Task: estimate the PBE+U result for Li3Ni4NbO8 (C2/m, No. 12).
Answer: magnetic moment 0.00 μ_B/atom

Q: What does PW91 give for HfTi2NbN4 (P2/m, No. 10)?
A: The mean atomic volume is 10.5 Å³ per atom.

Task: estimate the r²SCAN result for iridium oxide (IrO2) (P4_2/mnm, No. 136) ((110)-plane biaxial strain: -1%).
Answer: a-axis length 4.497 Å, unit-cell edge length c 3.146 Å, theoretical density 11.70 g/cc, average nearest-neighbor distance 1.959 Å, shortest center-to-vertex distance in the Ir coordination polyhedron 1.945 Å and maximum distance from Ir to its first-shell neighbors 1.998 Å
Experimentally, unstrained IrO2 (tetragonal, P42/mnm) has a = 4.498, c = 3.154 Å and a density of 11.66 g/cm³.

Task: estimate the LDA result for ordered PtPdGe0.5Si1.5 (Pm, No. 6) ((001)-plane biaxial strain: -4.5%).
Answer: mean atomic volume 14.2 Å³ per atom

Task: estimate the GGA-PBE result for ordered Zr0.25Hf0.75O2 (C222, No. 21) (remark: doubtful).
Answer: directional harmonic mean hole mass ⟨1/m_h*⟩⁻¹ 1.097 m_0

Q: What does GGA-PBE give for rock-salt lead sulfide ([001]–[110] shear strain: +1.2%)?
A: The calculated band gap is 0.42 eV.
In experiments on unstrained PbS (Fm-3m), the band gap is 0.41 eV (direct).

Q: What does PET-OMAD-S+D3(BJ) (machine-learned potential) give for SnNCl (P3m1, No. 156) ([1-100] axis strained by -3%, remaining dimensions unchanged)?
A: The energy relative to the unstrained structure is 10.13 meV atom⁻¹ and the applied uniaxial stress (σ > 0 for tension) is -6.403 GPa.

Task: estimate the r²SCAN result for ordered Hf0.5Ti0.5Mo (P2/m, No. 10) (P = 4.5 GPa).
Answer: electronic density of states near the Fermi level (within about 0.2 eV) 1.009 states/eV per atom

Task: estimate the PET-OMAD-S (machine-learned potential) result for ordered Ge0.75Si0.25O2 (Cmmm, No. 65) ((001)-plane biaxial strain: +2%).
Answer: mean atomic volume 9.3 Å³ per atom

Q: What does GGA-PBE give for In4Te (P-42_1c, No. 114) (remark: doubtful: it includes the strain energy of another functional's geometry)?
A: The formation energy is 0.02 eV/atom.

Task: estimate the GGA-PBEsol result for WRuP2Cl2 (P-6m2, No. 187) (remark: doubtful: it includes the strain energy of another functional's geometry).
Answer: formation energy -0.12 eV/atom

Task: estimate the PET-MAD-S 1.6 (machine-learned potential) result for ZrNbN2 (P-3m1, No. 164).
Answer: transverse elastic wave velocity in the polycrystal 3.663 km/s and elastic-constant Debye temperature T_D 540.3 K

Q: What does LDA give for calcium fluoride (CaF2) (Fm-3m, No. 225) ((111)-plane biaxial strain: -1%)?
A: The static dielectric constant ε_0 is 7.1.
In the lab, unstrained CaF2 (Fm-3m) shows a static permittivity of 6.85 (at audio frequency).

Q: What does GGA-PBE give for K2PbZnBr6 (P4/mmm, No. 123) (P = 1.5 GPa)?
A: The mean atomic volume is 34.4 Å³ per atom.

Q: What does r²SCAN give for Ti4TaW3C4 (Cm, No. 8) ((001)-plane biaxial strain: +3%)?
A: The mean atomic volume is 13.2 Å³ per atom.

Q: What does GLLB-SC give for ordered Cd0.5Zn0.5Te (R3m, No. 160) (uniaxial strain ∥ [11-20]: -1%)?
A: The m_e* is 0.08 m_0.

Task: estimate the GGA-PBEsol result for In3BP3Sb (P3m1, No. 156).
Answer: electronic density of states near the Fermi level (within about 0.2 eV) 0.226 states/eV per atom

Task: estimate the rev-vdW-DF2 result for Ca3SnBr8 (P3m1, No. 156).
Answer: m_e* 0.50 m_0

Q: What does LAK give for TaZr2NbSi4 (Pmmm) (remark: doubtful: it includes the strain energy of another functional's geometry)?
A: The formation energy is -0.29 eV/atom.

Task: estimate the rSCAN result for AlN (P63/mmc) (started as P63/mmc).
Answer: relative energy vs. the wurtzite polymorph 791.4 meV atom⁻¹

Task: estimate the GGA-PBEsol result for Fe2Pt3PdNi2 (Pmm2).
Answer: magnetic moment 1.14 μ_B/atom

Q: What does GGA-PBEsol give for GeSiAs2O (Cc, No. 9) ((100)-plane biaxial strain: -2.4%)?
A: The mean atomic volume is 19.5 Å³ per atom.

Task: estimate the GGA-PBEsol result for MgCuN (F-43m, No. 216).
Answer: formation energy -0.06 eV/atom

Q: What does r2SCAN+rVV10 give for ordered W0.5Mo0.5Te2 (P-6m2, No. 187) (remark: doubtful)?
A: The directional harmonic mean hole mass ⟨1/m_h*⟩⁻¹ is 1.284 m_0.

Q: What does r²SCAN give for NbVO5 (Cm, No. 8) ((001)-plane biaxial strain: -1.2%)?
A: The a-axis length is 12.13 Å, the unit-cell parameter b is 3.659 Å, the unit-cell edge length c is 4.097 Å, the theoretical density is 4.089 g/cc, the average nearest-neighbor distance is 1.752 Å and the shortest center-to-vertex distance in the O coordination polyhedron is 1.580 Å.

Q: What does r2SCAN+D3(BJ) give for AgF (I4/mmm)?
A: The mean atomic volume is 15.1 Å³ per atom.
Measurements on AgF (Fm-3m) find a volume of 14.89 Å³/atom (diffraction).

Task: estimate the r²SCAN result for thorium titanate (ThTi2O6) (C2/m, No. 12).
Answer: shortest center-to-vertex distance in the Th coordination polyhedron 2.322 Å and maximum distance from Th to its first-shell neighbors 2.337 Å

Q: What does GGA-PBE give for TiV4Mo (F-43m, No. 216)?
A: The electronic density of states near the Fermi level (within about 0.2 eV) is 1.356 states/eV per atom.

Q: What does HSE06@PBE give for a nanosheet of Zr3Se4S2?
A: The IP is 6.21 eV.

Q: What does PBE+U give for CaNdMn2O6 (Pmn2_1, No. 31)?
A: The formation energy is -2.76 eV/atom.

Q: What does GGA-PBE give for CuPt-ordered In2PAs (R3m) (-1% biaxial strain in the (0001) plane)?
A: The lowest optical phonon frequency at Γ (imaginary shown as negative) is 44.88 cm-1.

Task: estimate the PBE+D3(BJ) result for gallium selenide (GaSe) (P6_3/mmc, No. 194) (initially wurtzite).
Answer: formation energy -0.30 eV/atom
Experimentally, GaSe (phase not stated) has a formation enthalpy of -161.2 kJ/mol.